{"compound": "Ba4Zn4N", "space_group": "I4/mmm", "method": "DFT (r2SCAN)", "a-axis lattice constant [Å]": 7.918, "c [Å]": 8.672}
{"compound": "NbMo3S4Se4", "space_group": "Pmm2", "method": "r²SCAN+D3(BJ)", "a-axis lattice constant [Å]": 3.278, "lattice constant b [Å]": 12.56, "c [Å]": 5.676}
{"compound": "Zr3S4Te2", "space_group": "P3m1", "method": "r²SCAN+D3(BJ)", "a-axis lattice constant [Å]": 3.764, "c [Å]": 18.59}
{"compound": "YHfPt6", "space_group": "P4/mmm", "method": "DFT (r2SCAN)", "a-axis lattice constant [Å]": 4.052, "c [Å]": 8.099}
{"compound": "Sr2Cu4ZnSi3", "space_group": "P-4m2", "method": "DFT (r2SCAN)", "a-axis lattice constant [Å]": 4.181, "c [Å]": 9.991}
{"compound": "scheelite-type SrMoO4", "method": "DFT (r2SCAN)", "a-axis lattice constant [Å]": 5.419, "c [Å]": 11.98, "experiment": "a = 5.403, c = 12.041 Å (powder XRD)"}
{"compound": "La2PtGe3", "space_group": "Pmm2", "system": "Lu-for-La substitution (Lu_La) (next to 10 Ge and 2 Pt), 1 in 8", "method": "DFT (r2SCAN)", "a-axis lattice constant [Å]": 4.265, "lattice constant b [Å]": 4.428, "c [Å]": 7.276, "mean dopant–neighbour distance over the 12 closest atoms [Å]": 3.243, "lattice volume change on a per-atom basis [%]": -1.717}
{"compound": "LaYCo2", "space_group": "C2", "system": "Zn-for-Co substitution (Zn_Co) (site 1 of 2), 1 in 14", "method": "DFT (r2SCAN)", "a-axis lattice constant [Å]": 4.022, "lattice constant b [Å]": 11.16, "c [Å]": 3.871, "mean dopant–neighbour distance over the 2 closest atoms [Å]": 2.471, "lattice volume change on a per-atom basis [%]": 1.850}